Computed values

Compound, Space group, System, Theory, Remark, Result, measured
InAl2Sb3, Imm2, "(010) surface, 6.7 Å film", r²SCAN, -, avg. NN distance rNN 2.697 Å; film thickness measured between the outermost atomic centers 5.136 Å; shortest interatomic contact 2.663 Å, -
cubic perovskite NbBaO3, -, "Ta atom occupying a Nb lattice site (TaNb), on 1 of 7 sublattice sites", r²SCAN, -, average DOS within approximately ±0.4 eV of the Fermi level 0.250 states/eV per atom, -
La4SiGeBr4, P2/m, -, rev-vdW-DF2, -, formation enthalpy -1.64 eV/atom, -
Cu13Au2, "P-1, triclinic", "Pd atom occupying an Au lattice site (PdAu), on 1 of 4 sublattice sites", HSE, -, substitution energy E_sub -0.44 eV, -
AmRbO2F2(11-20) surface, "R-3m, rhombohedral", 8.5 Å thick, r²SCAN, -, net magnetization 0.67 μB/atom, -
FeTi2(110) surface, "I4/mmm, tetragonal", 8.3 Å thick, r²SCAN, -, surface energy 2.10 J/m2, -
Cs2Rb2RhO4, Cm, -, GGA-PBEsol, doubtful, harmonic average of the effective mass of holes over crystal directions 3.057 mₑ, -
TaNbO5, C2, "N substituting for O (site 2 of 6), 5% N", r²SCAN, doubtful, maximum spin magnetic moment on a single atom 0.551 μ_B, -
SnAuAs(11-20) surface, "P3m1, trigonal", 9.8 Å thick, HSE, -, average DOS within approximately ±0.2 eV of the Fermi level 0.467 states/eV per atom, -
antimonselite (antimony(III) selenide), -, "freestanding sheet, 1-layer-thick film", r²SCAN+rVV10, -, ionization potential (IP) 5.39 eV, "Sb2Se3 (orthorhombic, Pbnm setting, Pnma): ionisation energy 5.13 eV ((100) face, XPS valence band edge and secondary electron cut-off)"
Al4GaPAs4(100) surface, "Imm2, orthorhombic", 6.0 Å thick, GGA-PBEsol, -, surface energy 0.87 J/m2, -
Al5Ga3P7As, "R3m, rhombohedral", "neutral missing P atom (VP) (site 3 of 7), 48-site supercell, all Δμ = 0 relative to the elemental phases", r²SCAN+D4, doubtful: it includes the strain energy of another functional's geometry, ΔEf 4.14 eV, -
magnesium heptaboride, "Imma, orthorhombic", "Ge atom occupying a B lattice site (GeB) (site 5 of 5), on 1 of 56 sublattice sites", r²SCAN, -, "cell parameter a 6.012 Å; lattice parameter b 10.55 Å; lattice constant c 8.135 Å; ⟨dNN⟩ (dopant site, 6-fold coordination) 2.034 Å; relative change in volume per atom 2.484 %", -
Li2SeI6, "R-3, rhombohedral", "freestanding sheet, 2-layer-thick film", MACE-MPA-0+D3(BJ) (machine-learned potential), -, cleavage energy 0.22 J/m2, -
InLaPo2, "Amm2, orthorhombic", "neutral In on the La site (InLa), 24-atom simulation cell", GGA-PBEsol, -, computed E_LUMO − E_HOMO 0.000 eV, -
Pd12Hf2TiSc, "I4/mmm, tetragonal", -, r²SCAN, -, formation enthalpy -0.86 eV/atom, -
NbMo4Pt2Cu, P-4m2, "Mn substituting for Cu, 1 in 4", r²SCAN+rVV10, doubtful: it includes the strain energy of another functional's geometry, substitution energy E_sub -0.48 eV, -
RuScK2O6, "Fm-3m, cubic", "Lu atom occupying a Sc lattice site (LuSc), on 1 of 4 sublattice sites", HSE12s, "doubtful: the cells may be in different spin or electronic states, so their differences needn't come from the stated change", average DOS within approximately ±0.4 eV of the Fermi level 0.304 states/eV per atom, -
Sn4MnTe5, "I4, tetragonal", "neutral missing Te atom (VTe) (next to 1 Mn and 5 Sn), 30-site supercell, all Δμ = 0 relative to the elemental phases", GGA-PBEsol, not the ground state, ΔEf 1.60 eV, -
MgRuNiGa, F-43m, -, BEEF-vdW, -, computed band gap 0.00 eV, -
BiSbAs2, "Pm, monoclinic", -, r²SCAN, -, cell parameter a 4.460 Å; lattice parameter b 4.127 Å; lattice constant c 6.081 Å; density 7.170 g/cc; avg. NN distance rNN 2.738 Å; average distance d_avg from As to the 6 nearest atoms 3.062 Å, -
Cu2PuSi2, "I4/mmm, tetragonal", -, GGA-PBEsol, not the ground state, cell parameter a 3.942 Å; lattice constant c 9.868 Å, -
Al2Ga4Ag2Mg3, "P-3m1, trigonal", "neutral missing Mg atom (VMg) (13-fold site), 44-site supercell, all Δμ = 0 relative to the elemental phases", GGA-PBEsol, -, ΔEf 0.96 eV, -
Hf7C3, "R-3m, rhombohedral", "Y atom occupying a Hf lattice site (YHf) (site 4 of 4), on 1 of 28 sublattice sites", PET-OMat-S (machine-learned potential), -, substitution energy E_sub 0.95 eV, -
V4Al5, I4/mmm, "(001) surface, 5.3 Å film", r²SCAN, -, E_vac − EF 4.33 eV, -
HgRbF2Br, "P21/m, monoclinic", -, GGA-PBEsol, doubtful, harmonic average of the effective mass of holes over crystal directions 6.784 mₑ, -
SnVS4(001) surface, "P21/c, monoclinic", 6.2 Å thick, HSE, -, conduction band minimum below the vacuum level 4.35 eV, -
Co2CuAs2O8(001) surface, "P-1, triclinic", 18.7 Å thick, r²SCAN+rVV10, -, surface energy 0.65 J/m2, -
Ni3PtCr, "C2/m, monoclinic", -, HSE, -, computed band gap 0.00 eV, -
α-trisilicon tetranitride, -, "Ag atom occupying a Si lattice site (AgSi) (site 1 of 2), on 1 of 24 sublattice sites", GGA-PBEsol, -, total spin magnetic moment of the cell 1 μ_B; maximum spin magnetic moment on a single atom 0.221 μ_B, -
Al2HfSc4(10-11) surface, "R-3m, rhombohedral", 4.1 Å thick, r²SCAN+SOC, -, computed band gap 0.00 eV, -
epsilon-iron monosilicide, -, -, LC-ωPBE, -, computed widest band gap in the vicinity of the Fermi level 6.285 eV; computed E_LUMO − E_HOMO 6.285 eV, "band gap 0.04 eV (approximate value, correlation-induced gap)"